Q: What does PBE give for PdCoRuSi6 (space group #107) ((110) biaxial strain, ε = +3.6%)?
A: The lattice strain Δd/d0 of the (110) planes is -4.262 %.

Q: What does LDA give for AlFe2Mn (space group #139) ((100) biaxial strain, ε = -0.75%)?
A: The net spin moment is 0.00 μ_B/atom.
In experiments on unstrained AlFe2Mn (L2_1, Fm-3m), the saturation moment per atom is 0.395 μB.

Q: What does PBEsol give for Rh3YC (space group #221)?
A: The a-axis lattice constant is 4.122 Å, the density is 9.715 g cm⁻³, the mean distance to the closest neighbouring atom is 2.232 Å, the d_min(Rh–first shell) is 2.061 Å and the maximum first-shell Rh–neighbour separation r_max is 2.061 Å.
Measurements on it find a = 4.126 Å (powder).

Task: estimate the PBEsol result for TiSiO4 (space group Pmn21).
Answer: lowest zone-center optical phonon frequency (negative if imaginary) 128.0 1/cm, average high-frequency dielectric constant 5.600 and orientationally averaged refractive index in the long-wavelength limit 2.366

Task: estimate the AM05 result for NbAuNa2O4 (space group #187) (remark: doubtful: the k-mesh, or the interpolation on it, may be too coarse).
Answer: mean density of states in a window of roughly ±0.2 eV centred on EF 0.162 states/eV per atom

Q: What does MACE-MPA-0 (machine-learned potential) give for ordered Mg0.5Zn0.5Se (space group #156) (uniaxially strained by +0.5% along [1-100])?
A: The atomic volume is 25.6 Å^3/atom.

Task: estimate the PW91 result for Ni3Pd3CoMn (space group #115).
Answer: mean density of states in a window of roughly ±0.2 eV centred on EF 1.096 states/eV per atom, spin polarization near the Fermi level -66.42 % and maximum spin magnetic moment on a single atom 3.707 Bohr magnetons

Task: estimate the PBEsol result for ordered CuCl0.75Br0.25 (space group #156) (uniaxially strained by +2.4% along [1-100]).
Answer: a-axis lattice constant 3.825 Å, c-axis lattice parameter 12.45 Å, density 4.727 g cm⁻³, mean distance to the closest neighbouring atom 2.298 Å, d_min(Cu–first shell) 2.250 Å and maximum first-shell Cu–neighbour separation r_max 2.419 Å